Simulation summary

| compound | symmetry | method | remark | result | measured |
|---|---|---|---|---|---|
| Fe2Ta4O13 | C2/c | DFT (r2SCAN) | - | maximum atomic magnetic moment μ_max 3.59 μB; magnetization 0.00 T; FM stabilisation energy against the most favourable competing order -195.2 meV per magnetic atom | - |
| cubic LiV2O4 | No. 227 | DFT (r2SCAN) | - | volume per atom 9.9 Å³/atom | volume = 10.00 Å³/atom (295 K, diffraction) |
| orthorhombic BaMn3S4 | No. 36 | DFT (r2SCAN) | - | formation energy -1.41 eV atom⁻¹ | - |
| orthorhombic Y2Rh2IrAuHg2 | No. 47 | r2SCAN+rVV10 | - | magnetization M 0.00 μ_B/atom | - |
| Ag5AlS4 | Ama2 | r2SCAN+rVV10 | - | formation energy -0.42 eV atom⁻¹ | - |
| Mn3TiN3 | P4/mmm | DFT (r2SCAN) | the magnetic order is undecided | maximum atomic magnetic moment μ_max 3.44 μB; magnetization 0.00 T; absolute DOS spin polarization at E_F 0.00 %; FM stabilisation energy against the most favourable competing order -175.6 meV per magnetic atom | - |
| Ga3O4 | C2/c | DFT (r2SCAN) | - | theoretical density 5.82 g/cc; energy above the lowest-energy combination of other phases 54 meV atom⁻¹; atomisation energy per atom 4.78 eV atom⁻¹ | - |
| triclinic Ca3TiO5 | No. 1 | DFT (r2SCAN) | - | magnetization M 0.00 μ_B/atom | - |